DFT results

compound; symmetry; system; expt.; functional; remark; theoretical band gap [eV]
CdZnSSe; P3m1; (11-20) surface, 6.2 Å film; Cd0.5Zn0.5S0.5Se0.5 (wurtzite, P63mc): band gap 2.43 eV (film, 300 K, optical transmission); HSE06@PBE; -; 2.94
InGaCdO₄; Cm, #8; -; -; HSE06@PBE; -; 2.17
zinc-blende GaP; F4̄3m, #216; -; band gap 2.25 eV (zincblende, 300 K); DFT (r2SCAN); -; 1.85
orthorhombic tridymite (SiO₂); C222₁, #20; (110) slab, d_slab = 13.2 Å; bulk SiO2 (phase not stated): band gap 9.0 eV (indirect); SCAN; -; 2.01
PdPtF6; R-3; (11-20) surface, 7.9 Å film; -; DFT (PBE); doubtful: the gap is so narrow that the bands may be crossed or inverted; 0.09
BaSrHfTiO₆; I4̄, #82; -; -; LDA+U; -; 2.57
RuNbO₄; Cmmm, #65; -; -; DFT (PBEsol); -; 0.00
akimotoite (MgSiO₃); R3̄, #148; -; MgSiO3 (enstatite, Pbca): band gap 8.8 eV (300 K, normal-incidence specular reflectance); hybrid DFT (HSE06); -; 7.70
CsYHgSe₃; Cmcm, #63; -; band gap 2.54 eV (orthorhombic, single crystal, (001) face, measured on (001) crystal face); WC; -; 1.33
GeSe; -; nanosheet; -; hybrid DFT (HSE06); -; 1.61
HgZn₂S₂Se; Imm2, #44; -; -; HSE06@PBE; -; 1.56
CrBr₂; C2/m, #12; -; -; r2SCAN+rVV10; not the ground state; 0.76
Nb4CrN5; I4/mmm; (110) surface, 8.6 Å film; -; vdW-DF-cx; not the ground state; 0.00
ordered Hf₀.₅Zr₀.₅O₂; P2₁, #4; (001) slab, d_slab = 10.5 Å; -; HSE06@PBE; -; 3.68
Mo2SeS3; Cm; -; Mo2SeS3 (alloy, P63/mmc): optical gap 1.79 eV (1 layer, photoluminescence); GFN1-xTB (tight binding); doubtful: it relaxed to a cell whose proportions differ from the given one's by over 8%; 1.06
PtPd; I4₁/amd, #141; (110) slab, d_slab = 9.8 Å; -; DFT (PBE); -; 0.00
WMo₂; Cmmm, #65; -; -; DFT-LDA; -; 0.00
CdInAlO₄; R3m, #160; (112̄0) slab, d_slab = 8.4 Å; -; DFT (PBEsol); -; 1.09
Cd₅AgIn₂; I4/mmm, #139; -; -; DFT (PBEsol); -; 0.00
2H-AgCoO₂; -; (112̄0) slab, d_slab = 5.8 Å; -; HSEsol; doubtful: the step to a band edge, which was taken from another method's bands, may not hold here; 2.08
ScCu₂N₂I; P6̄m2, #187; (112̄0) slab, d_slab = 4.8 Å; -; DFT-LDA; -; 0.00
Ti₂C; R3̄m, #166; (112̄0) slab, d_slab = 7.6 Å; -; DFT-LDA; -; 0.00
gamma-InSe; R3m; sheet, 2 layers; InSe (layered, R3m): band gap 1.25 eV (few layers, 300 K, photocurrent spectroscopy); DFT-LDA; -; 1.00
MgZnIn₄S₈; F4̄3m, #216; -; -; hybrid DFT (HSE06); -; 2.38
TiSnGeSiO8; P1; -; -; PBE0; -; 5.89
AlB2N3; I-4m2; (100) surface, 4.1 Å film; -; DFT (PBEsol); doubtful: the gap is so narrow that the bands may be crossed or inverted; 0.03
IrPdGe; P4/nmm; (100) surface, 3.9 Å film; -; DFT (r2SCAN); -; 0.00
TiPtCuAl₃; Amm2, #38; (010) slab, d_slab = 7.4 Å; -; DFT (PBEsol); -; 0.00
Pb₅CdTe₆; C2/m, #12; -; -; hybrid DFT (HSE06); -; 0.83
anhydrite (CaSO4); Cmcm; (100) surface, 10.5 Å film; -; PBEsol0; -; 8.13
wurtzite BP; P6₃mc, #186; -; BP (F-43m): band gap 2.0 eV (298 K); HSEsol; -; 1.47
Bi2Sb2S3Te3; C2/m; sheet, 2 layers; -; PBE+D3(BJ); -; 0.52